{"formula": "Sc₃ZnGa₃Ge₂ (101̄0) surface", "sg": "P6̄2m", "case": "11.8 Å slab", "xc": "DFT (PBEsol)", "work function [eV]": 3.5}
{"formula": "Mo₂CSi (112̄0) surface", "sg": "P6̄m2", "case": "5.9 Å slab", "xc": "r2SCAN+SOC", "work function [eV]": 4.0}
{"formula": "BaCoSi₂", "case": "(100) slab, roughly 10 angstroms thick, using the ordered phase's crystallographic axes, outermost barium atoms replaced by strontium", "xc": "HSE06 hybrid DFT", "work function [eV]": 3.5}
{"formula": "NbPtGe (112̄0) surface", "sg": "P6̄m2", "case": "12.9 Å slab", "xc": "DFT-LDA", "work function [eV]": 5.0}
{"formula": "BaSc₂As₂ (101) surface", "sg": "I4/mmm", "case": "4.2 Å slab", "xc": "vdW-DF-cx", "work function [eV]": 2.5}
{"formula": "TiHf₂NbC₄ (112̄0) surface", "sg": "R3m", "case": "6.4 Å slab", "xc": "r2SCAN meta-GGA", "work function [eV]": 3.4}
{"formula": "ordered IrIn₀.₂Ga₀.₈ (110) surface", "sg": "P4/mmm", "case": "8.5 Å slab", "xc": "r2SCAN meta-GGA", "work function [eV]": 5.0}
{"formula": "CaGe₃", "case": "(101) slab, around 13 angstroms thick, outermost germanium swapped out for silicon", "xc": "HSE06 hybrid DFT", "work function [eV]": 4.2}
{"formula": "MgPtAgGa (110) surface", "sg": "F4̄3m", "case": "11.1 Å slab", "xc": "BLYP", "work function [eV]": 4.1}
{"formula": "4Ha-tantalum diselenide", "case": "atomically thin sheet, layer count 2", "measured": "TaSe2 (P63/mmc): work function 5.5 eV (film, 4 layers, in-situ ultraviolet photoemission)", "xc": "r2SCAN+D3(BJ)", "work function [eV]": 5.6}
{"formula": "Ti₂TaGe₂ (100) surface", "sg": "P4/mbm", "case": "13.5 Å slab", "xc": "HSE03+SOC", "work function [eV]": 4.2}
{"formula": "Ta₂WMn (110) surface", "sg": "Fm3̄m", "case": "6.6 Å slab", "xc": "DFT-LDA", "work function [eV]": 4.6}
{"formula": "HfZrVS6", "sg": "Cm", "case": "sheet, 2 layers", "xc": "DFT-LDA", "work function [eV]": 6.0}
{"formula": "La₆AlSb₂", "case": "(101̄0) slab, roughly 7 angstroms thick, using the ordered phase's crystallographic axes, outermost lanthanum atoms replaced by lutetium", "xc": "EV93", "work function [eV]": 2.8}
{"formula": "Sc₃Ta₂NbC₆", "case": "(010) slab, thickness ≈ 14 Å, indexed as {11-20} in the underlying hexagonal cell, Y substituted for the outermost Sc", "xc": "HSE06 hybrid DFT", "work function [eV]": 3.3}
{"formula": "SrTl₃ (111) surface", "sg": "Pm3̄m", "case": "11.3 Å slab", "xc": "vdW-DF3-opt1", "remark": "doubtful: the cells may differ in a second way, such as a distortion that only some of them made, so their differences needn't come from the stated change", "work function [eV]": 3.5}